Computed values

| crystal | space group | case | method | result | experiment |
|---|---|---|---|---|---|
| LiCdP | P$\bar{3}$m1 | - | r2SCAN | E$_f$ -0.36 eV per atom | - |
| Li2CuGaP2 | P-4m2 | - | r2SCAN+rVV10 | magnetic moment per atom 0.00 μ_B/atom | - |
| Sr2Mn2O5 | Pbam | - | r2SCAN+U fit to orders | spin-wave bandwidth from exchange constants fitted to magnetic orderings 100 meV; Weiss constant from a fit to ordered spin states 57 K; spin-wave velocity (total-energy mapping) 16.2 km/s; molecular-field Néel point (fit to ordered spin states) 499 K | - |
| barium vanadium sulfide (BaVS$_3$) | Cmc2$_1$ | - | r2SCAN | crystallographic density D$_x$ 4.05 g/cm3; decomposition energy (negative if stable) 7 meV atom⁻¹; cohesive energy E$_c$ 4.77 eV per atom | BaVS3 (hexagonal, P63/mmc): density 4.28 g/cm³ (X-ray diffraction) |
| pilsenite (Bi$_4$Te$_3$) | R$\bar{3}$m | - | rev-vdW-DF2 | magnetic moment per atom 0.00 μ_B/atom | - |
| Tl4TeO5 | P1 | - | r2SCAN+rVV10 | crystallographic density D$_x$ 9.37 g/cm3; decomposition energy (negative if stable) 28 meV atom⁻¹; cohesive energy E$_c$ 3.57 eV per atom | - |
| ordered BeI$_{1.5}$Cl$_{0.5}$ | C2 | - | HSE06 | computed lowest direct bandgap 5.17 eV | - |
| BaSrBi | I4/mmm | - | r2SCAN | compression modulus 25 GPa | - |
| cesium hexafluorobismuthate (CsBiF$_6$) | R$\bar{3}$ | - | PBE0 | computed band gap 6.69 eV | - |
| CsBaBiThO6 | F-43m | substrate: MgO(001) | r2SCAN | in-plane strain for the best simple epitaxial match to (001)-oriented MgO 4.7 %; ε$_{misfit}$ on MgO(001) (best match with symmetry retained) 4.7 %; lattice mismatch strain with MgO(001) for the best simple match that retains symmetry 4.7 %; smallest commensurate supercell area on MgO(001) with strain ≤ 2% 80 Å² | - |
| UPd2Al3 | P6/mmm | - | PBE | E$_f$ -0.58 eV per atom | - |
| Cr2RuO6 | P42/mnm | - | PBE | crystallographic density D$_x$ 5.56 g/cm3; decomposition energy (negative if stable) 19 meV atom⁻¹; cohesive energy E$_c$ 5.34 eV per atom; DOS(E$_F$) 0.46 per eV per atom | - |
| rhombohedral molybdenum disulphide | - | - | r2SCAN+D4 | E$_f$ -1.00 eV per atom | MoS2 (P63/mmc): formation enthalpy -276 kJ/mol |
| BiCrO3 | C2/c | - | PBE | computed band gap 0.70 eV | band gap 1.4 eV (monoclinic distorted perovskite, powder, soft X-ray emission and absorption) |
| CsPF6 | R-3 | - | r2SCAN | E$_f$ -3.04 eV per atom | CsPF6 (Fm-3m): formation enthalpy -2379 kJ/mol (298 K) |
| Sn$_3$Se$_4$ | Cmc2$_1$ | - | PBE | E$_f$ -0.38 eV per atom | - |
| ZnGaSbTe | P1 | - | r2SCAN+rVV10 | E$_f$ -0.33 eV per atom | - |
| CoFe2O4 | Imma | - | r2SCAN | mean atomic volume 10.3 A^3/atom | - |
| Hf$_2$Zr$_2$Al$_3$ | P6/mmm | no spin | r2SCAN | mean atomic volume 19.3 A^3/atom | - |
| Si2H6Te | Pnn2 | - | r2SCAN+D4 | E$_f$ -0.01 eV per atom | - |
| BiCu3I6 | P-31m | - | HSE06 | computed band gap 2.25 eV | - |
| CuNb$_2$S$_4$ | Pmc2$_1$ | - | r2SCAN+rVV10 | E$_f$ -1.14 eV per atom | - |
| lead(II) fluoride (PbF$_2$) | C2/m | - | PBE | computed lowest direct bandgap 3.79 eV | PbF2 (CaF2 type, Fm-3m): band gap 5.0 eV (approximate) |
| PrNiGe2 | Cmcm | - | PBE | compression modulus 95 GPa | - |
| Ba$_2$Cr(BO$_3$)$_2$ | C2/m | - | r2SCAN+U | mean atomic volume 13.8 A^3/atom | - |
| CsAuO$_2$ | Im$\bar{3}$m | - | r2SCAN | computed band gap 0.78 eV | - |
| KBa$_2$Au$_2$Bi | P$\bar{3}$m1 | - | r2SCAN+rVV10 | magnetic moment per atom 0.00 μ_B/atom | - |
| AgBS$_3$ | P2$_1$/c | - | r2SCAN | mean atomic volume 19.7 A^3/atom | - |
| Ni$_3$Cu | R$\bar{3}$m | - | r2SCAN | E$_f$ 0.06 eV per atom | - |
| L12 Cu$_3$Al | - | - | r2SCAN | magnetic moment per atom 0.00 μ_B/atom | - |
| belloite (Cu(OH)Cl) | - | - | r2SCAN | crystallographic density D$_x$ 3.75 g/cm3; decomposition energy (negative if stable) -4 meV atom⁻¹; cohesive energy E$_c$ 3.47 eV per atom | Cu(OH)Cl (hexagonal): density 3.78 g/cm³ |
| GdIn$_3$ | Pm$\bar{3}$m | - | r2SCAN | crystallographic density D$_x$ 8.38 g/cm3; decomposition energy (negative if stable) -108 meV atom⁻¹; cohesive energy E$_c$ 3.33 eV per atom; DOS(E$_F$) 0.46 per eV per atom | - |